Computed values

PBE+D3 run on YFe3 (R-3m) finished: spin contribution to the Y magnetic moment = 0.26 μB, spin contribution to the Fe magnetic moment = 2.10 μB; vs observed: ordered moment 1.77 μB (polycrystal, for Fe, 2 K, mean over Fe sites)
BLYP run on B1 Fe14 Y2 (P42/mnm, no. 136) finished: spin contribution to the Y magnetic moment = 0.23 μB, spin contribution to the Fe magnetic moment = 2.71 μB, spin contribution to the B magnetic moment = 0.17 μB; vs observed: ordered moment 2.71 μB (for Fe, 20 K, 4e site, neutron diffraction)